barium lead oxide (Ba3Pb2O7) (I4/mmm) | PET-OMat-S (machine-learned potential) | shear modulus (Hill average): 53.01 GPa | Young's modulus (Hill average): 133.0 GPa | elastic constant C11: 167.1 GPa | elastic constant C12: 42.79 GPa | elastic constant C13: 54.34 GPa | elastic constant C33: 177.5 GPa
zinc-blende CdS (F-43m), at 8 GPa | DFT-PBEsol | lattice constant a: 5.638 Å | density: 5.354 g/cm³ | mean distance to the nearest neighbour: 2.441 Å | shortest distance from Cd to its first shell of neighbours: 2.441 Å | longest distance from Cd to its first shell of neighbours: 2.441 Å | change in volume: -9.755 % [lab value: CdS (cubic, F-43m) at ambient pressure: a = 5.832 Å (300 K), density 4.82 g/cm³]
Zn8S7Se (P3m1) | Stillinger-Weber (force field) | volume: 20.2 Å³ per atom
La2Al3In (Pmm2), +2% biaxial strain in the (001) plane, other dimensions held | PET-OMAD-S (machine-learned potential) | energy relative to the unstrained cell: 7.006 meV/atom | mean in-plane stress, positive in tension: 2.159 GPa
indium gallium aluminum nitride (InGaAl2N4) (Cm), ε = +2.4% along [010], all other strain components zero | DFT-PBEsol | lowest optical phonon at the zone centre (negative if imaginary): 120.3 cm⁻¹ | mean electronic relative permittivity: 5.710 | long-wavelength refractive index (mean over directions): 2.390
titanium tantalum aluminum carbide (Ti3Ta3Al2C4) (P-3m1) | PET-OMat-S (machine-learned potential) | lowest optical phonon at the zone centre (negative if imaginary): 53.45 cm⁻¹
CdSnO3 (Pnma), +0.75% uniaxial strain along [010] | DFT-r2SCAN | lattice constant a: 5.604 Å | lattice constant b: 7.981 Å | lattice constant c: 5.480 Å | density: 7.565 g/cm³ | mean distance to the nearest neighbour: 2.107 Å | shortest distance from Cd to its first shell of neighbours: 2.262 Å [lab value: CdSnO3 (Pnma): a = 5.577, b = 7.874, c = 5.458 Å (single crystal, 300 K, on the paper's own axes); unstrained CdSnO3 (perovskite type, Pnma): density 7.615 g/cm³ (X-ray cell volume)]
yttrium orthotantalate (P-4m2), external pressure of 2.5 GPa | DFT-PBEsol | lattice constant a: 3.544 Å | lattice constant c: 5.301 Å | density: 8.324 g/cm³ | mean distance to the nearest neighbour: 2.096 Å [lab value: YTaO4 (phase not stated) at ambient pressure: density 7.5 g/cm³ (Nb-activated phosphor)]
niobium tungsten ruthenium oxide (Nb2WRuO8) (Cmm2), biaxial ε∥ = -1%, (001) plane | DFT-PBE | calculated band gap: 0.15 eV
platinum(IV) oxide, freestanding sheet, biaxial strain ε∥ = +1.6% | MACE-MPA-0+D3(BJ) (machine-learned potential) (remark: without LO-TO splitting) | highest zone-center phonon frequency: 498 cm⁻¹
Mn2FePtNi4 (Pmm2) | DFT-PBEsol | volume: 11.5 Å³ per atom
lead iron cobalt oxide (Pb2FeCoO6) (Fm-3m) | DFT-PBE | density of states within about 0.2 eV of the Fermi level: 0.586 states/eV per atom | spin polarisation near the Fermi level: -9.51 % | largest spin moment on one atom: 2.590 μB
MgBeCl4, sheet | DFT-PBEsol | ionization potential: 7.98 eV
Ga2BAs3 (Imm2) | HSE06@PBE | calculated band gap: 1.14 eV
TiMoSi (F-43m) | LAK | volume: 18.3 Å³ per atom
Ni8Ge3Si (Imm2) | RPBE | calculated band gap: 0.00 eV
LiIr2Tl intermetallic (P63/mmc) | DFT-PBE | density of states within about 0.2 eV of the Fermi level: 1.034 states/eV per atom
PtNiAl2 intermetallic (Pmn21), uniaxially strained by -1.5% along [010] | DFT-PBE | density of states within about 0.2 eV of the Fermi level: 0.346 states/eV per atom | energy relative to the unstrained cell: 1.313 meV/atom | uniaxial stress, positive in tension: -1.919 GPa
bismuth ruthenium iron oxide (Bi2RuFeO6) (R3) | PET-OMat-S (machine-learned potential) | volume: 13.2 Å³ per atom
Ge4SSe2Te (Pm), Pm order with 22% unlike pairs | DFT-r2SCAN (remark: doubtful: it includes the strain energy of another functional's geometry) | energy relative to the Pm order with 44% unlike pairs: -0.600 meV/atom
FeGeSiO6 (P2) | LAK | largest spin moment on one atom: 3.309 μB
titanium niobium oxide (Ti3NbO8) (P2/m), biaxial ε∥ = +3%, (100) plane | rVV10 | energy relative to the unstrained cell: 16.53 meV/atom | mean in-plane stress, positive in tension: 7.917 GPa
indium yttrium aluminum nitride (InY3Al2N6) (Cm) | DFT (LDA) (remark: doubtful: it includes the strain energy of another functional's geometry) | formation energy: -1.44 eV per atom
NaCuSn intermetallic (P63/mmc) | DFT-PBE | density of states within about 0.2 eV of the Fermi level: 0.374 states/eV per atom